Simulation summary

Within M08-HX, Sr2NbN3 (C2/c) (+2% biaxial strain in the (001) plane, other dimensions held) (remark: doubtful: the step to a band edge, which was taken from another method's bands, may not hold here) is found to have a calculated energy band gap of 5.73 eV.
C22H24S4 (P-1) was studied in DD-r²SCANH, where its calculated energy band gap equals 3.79 eV.
TlSeS (P21/c, monoclinic) (external pressure of 3 GPa) was studied in HSE06+D3(BJ), where its calculated energy band gap equals 0.80 eV.
Within HSE06 hybrid DFT, Sr3AsClBr2 (P4/mmm, tetragonal) is found to have a calculated energy band gap of 2.32 eV.
Within LMBJ, ordered LiIn0.5Ga0.5S2 (I-42m, tetragonal) is found to have a calculated energy band gap of 3.38 eV.
Within PBEsol+U, ZnCuAl4O8 (F-43m) (at 8 GPa) is found to have a calculated energy band gap of 0.00 eV.
Ta2Sn3S6Se4 (P3m1) (at 1.5 GPa) was studied in HSE06 hybrid DFT, where its calculated energy band gap equals 0.00 eV.
Within optB88-vdW, In4Te2SeS (R3m) (+1.5% biaxial strain in the (0001) plane) (remark: doubtful: the gap is so narrow that the bands may be crossed or inverted) is found to have a calculated energy band gap of 0.12 eV.
Within HSE06 hybrid DFT, CdGeIn2O5 (P3m1) is found to have a calculated energy band gap of 1.00 eV.
Within HSE06 hybrid DFT, PtFeHf2Sb2 (I-42d, tetragonal) is found to have a calculated energy band gap of 1.68 eV.
Sc2CI2 (P-3m1, trigonal) was studied in HSE06+D3, where its calculated energy band gap equals 0.70 eV.
PdCoTi6 (I4/mmm, tetragonal) was studied in HSE06 hybrid DFT, where its calculated energy band gap equals 0.00 eV.
Pt2CaGeSi (P4/nmm, tetragonal) was studied in DFT (PBEsol), where its calculated energy band gap equals 0.00 eV.
Within B3PW91, half-Heusler PtTiGe ((110) biaxial strain, ε = +1.2%) is found to have a calculated energy band gap of 1.92 eV.
Mo6AlNb (P4/mmm, tetragonal) ((001) biaxial strain, ε = +4.5%) was studied in HSE06 hybrid DFT, where its calculated energy band gap equals 0.00 eV.
Within MGGAC, BiAsSe3 (R3m) is found to have a calculated energy band gap of 0.92 eV.
CuBS2 (P21, monoclinic) (under uniaxial strain of +0.75% in the [001] direction) was studied in r2SCAN meta-GGA, where its calculated energy band gap equals 1.29 eV. Experiment gives CuBS2 (I-42d) an optical gap of 3.61 eV (at an unstated temperature, by diffuse reflectance, on a powder).
Within DFT-LDA, C10H8Cl2CuI2N2 (P-1, triclinic) (under uniaxial strain of +1.5% in the [100] direction) is found to have a calculated energy band gap of 0.32 eV.
CsKMoBr6 (F-43m) was studied in HISS, where its calculated energy band gap equals 0.00 eV.
demicheleite-(Cl) (bismuth sulfochloride) was studied in PBE0@PBE, where its calculated energy band gap equals 3.17 eV. Experiment gives it a band gap of 1.9 eV (powder).
Within HSE06+D3, C6H4F8N2O6 (P-1, triclinic) (external pressure of 1 GPa) is found to have a calculated energy band gap of 6.29 eV.
C4H9N (P21/c, monoclinic) (strained +4.5% in shear between [100] and [010]) was studied in rev-vdW-DF2 (remark: doubtful: the cell may not be fully relaxed), where its calculated energy band gap equals 5.15 eV.
Within HSE06 hybrid DFT, InFe4Hf3 (R-3m, rhombohedral) is found to have a calculated energy band gap of 0.00 eV.
C11H17NO3 (P1) (-0.75% uniaxial strain along [001]) was studied in HSE06+D3(BJ), where its calculated energy band gap equals 5.67 eV.
Within HISS, InPt2U (I4/mmm, tetragonal) ((001) biaxial strain, ε = +3%) is found to have a calculated energy band gap of 0.00 eV.
Within r²SCAN+SOC, LuBaP2O8 (P-3m1, trigonal) (external pressure of 8 GPa) is found to have a calculated energy band gap of 0.00 eV.
Within PBEsol+DMFT, Co8Mn3AlGa4 (Pm-3m) is found to have a calculated energy band gap of 0.00 eV.
Within HSE06 hybrid DFT, B20 cobalt monosilicide (under uniaxial strain of -1% in the [111] direction) is found to have a calculated energy band gap of 0.00 eV.
Within HSE06 hybrid DFT, Bi2GdO4Cl (P4/mmm, tetragonal) (biaxially strained by -3% in the (001) plane, cell otherwise fixed) is found to have a calculated energy band gap of 2.61 eV. In experiments on unstrained Bi2GdO4Cl (P4/mmm), the band gap is 2.34 eV (powder, diffuse reflectance).
Within vdW-DF-cx, CsFeF6 (R-3) is found to have a calculated energy band gap of 1.62 eV.
Within HSE06+D3(BJ), InHBrI (P3m1, trigonal) is found to have a calculated energy band gap of 0.00 eV.
Within r2SCAN meta-GGA, AgCo3TaTi (R3m, rhombohedral) (with the lattice vectors of TiTaCo3Cu) is found to have a calculated energy band gap of 0.00 eV.